Calculated properties

Pb₄Sn₂Se₅Te (P3m1, no. 156) was studied in r²SCAN, where its lattice constant a equals 4.369 Å and its lattice constant c equals 21.65 Å.
The (11-20) surface of BaCdOPo (P6₃mc, no. 186) (film thickness 6.7 Å) was studied in r2SCAN+D4, where its electron affinity equals 2.67 eV.
V(Si)× (site 2 of 2) in Ge₇Si₂C₃ (Cm, no. 8) (supercell of 36 atoms) was studied in HSE, where its density of states within about 0.4 eV of the Fermi level equals 0.109 states/eV per atom.
Within HISS, RhCu₅ (P4/mmm, no. 123) is found to have a density of states within about 0.2 eV of the Fermi level of 0.322 states/eV per atom.
Within r2SCAN+rVV10, the (11-20) surface of Ni₃AuSn₆ (R-3m, no. 166) (film thickness 4.3 Å) (remark: doubtful) is found to have a density of states within about 0.2 eV of the Fermi level of 0.510 states/eV per atom.
Nb(Ta) in Ta₂WVS₈ (P-6m2, no. 187) (1 of 6 replaced) was studied in r2SCAN+D3(BJ), where its lattice constant a equals 3.251 Å, its lattice constant c equals 24.45 Å, its mean distance from the doped site to its 6 nearest neighbours equals 2.461 Å and its change in volume per atom equals 0.032 %.
Within r²SCAN, the (110) surface of Zr₄VCN₄ (I4mm, no. 107) (film thickness 9.0 Å) is found to have a mean distance to the nearest neighbour of 2.161 Å, a distance between the film's outermost nuclei of 6.969 Å and a shortest distance between two atoms of 2.067 Å.
RuPdAs (F-43m, no. 216) was studied in r²SCAN, where its lattice constant a equals 5.747 Å, its density equals 9.884 g/cm³, its mean distance to the nearest neighbour equals 2.488 Å and its mean distance from As to its 8 nearest neighbours equals 2.488 Å.
Within HSE, the (101) surface of HfTiCu (P4/mmm, no. 123) (film thickness 11.7 Å) (remark: doubtful: it includes the strain energy of another functional's geometry) is found to have a surface energy of 2.29 J/m².
ZrTe₂S (P2₁/m, no. 11) was studied in r2SCAN+D3(BJ), where its density of states within about 0.4 eV of the Fermi level equals 0.207 states/eV per atom and its energy of mixing from ZrS3 and ZrTe3 in the P21/m structure equals 43.82 meV/atom.
Si(Ga) in TlGaO₂ (C2/m, no. 12) (1 of 6 replaced) was studied in r2SCAN+rVV10+SOC (remark: doubtful: it relaxed to a cell whose proportions differ from the given one's by over 8%), where its calculated gap between filled and empty levels equals 0.000 eV.
Mn₃B₄ (C2/m, no. 12) was studied in r²SCAN, where its calculated band gap equals 0.00 eV. Experimentally, Mn3B4 (Immm) has a band gap of 0 eV (metallic, no gap).
Within GGA-PBEsol, a neutral Ag interstitial in LaYAgZn (P4mm) (32-atom cell, from the pure elements) is found to have a formation energy of 1.20 eV.
Within WC, YTaN₂ (R-3m, no. 166) is found to have a density of states within about 0.4 eV of the Fermi level of 0.334 states/eV per atom.
Fe(Cd) in α-CdP₂ (1 of 8 replaced) was studied in PBEsol+DMFT, where its largest lasting moment of a d shell in the paramagnet equals 3.802 μB and its largest instantaneous moment of a d shell equals 3.846 μB.
Within GGA-PBEsol, Ge(Se)× (site 1 of 3) in La₈GeSe₇ (I4/mmm, no. 139) (supercell of 32 atoms) is found to have a density of states within about 0.4 eV of the Fermi level of 0.502 states/eV per atom.
Within r²SCAN, Heᵢ× in CuIn (I4/m, no. 87) (supercell size: 24 atoms, chemical potential limit: In-rich) is found to have a formation energy of 0.92 eV.
A (0001) surface slab of Fe₂Co₃ (approx. thickness: 8 Å, orientation: {111} (parent cubic basis), substitution: Ni for outermost Co) was studied in optB88-vdW, where its calculated band gap equals 0.00 eV.
Within mTASK, the (311) surface of ceria (CeO2) (Fm-3m) (9.8 Å film) is found to have a calculated band gap of 2.44 eV. Experimentally, bulk CeO2 (fluorite, Fm-3m) has a band gap of 3.23 eV (diffuse reflectance).
Within HSE, the (101) surface of Ga2Te5 (I4/m) (10.3 Å film) is found to have a surface energy of 0.25 J/m².
Within r²SCAN, Al2In2BN2As3 (Pm) (remark: doubtful: it includes the strain energy of another functional's geometry) is found to have an energy of mixing from In4BN2As3 and Al4BN2As3 in the R3m structure of 3.337 meV/atom.
Ga(Sn) (site 2 of 4) in La₃Ru₂Sn₇ (P2/m, no. 10) (1 of 14 replaced) was studied in r²SCAN, where its density of states within about 0.4 eV of the Fermi level equals 0.599 states/eV per atom.
V(C)× in Hf₄NbC₄ (I4/m, no. 87) (supercell of 36 atoms) was studied in GGA-PBEsol, where its density of states within about 0.4 eV of the Fermi level equals 0.400 states/eV per atom.
Within MACE-MPA-0 (machine-learned potential), BaPt2Al2 (P4/nmm) is found to have a bulk modulus of 77 GPa.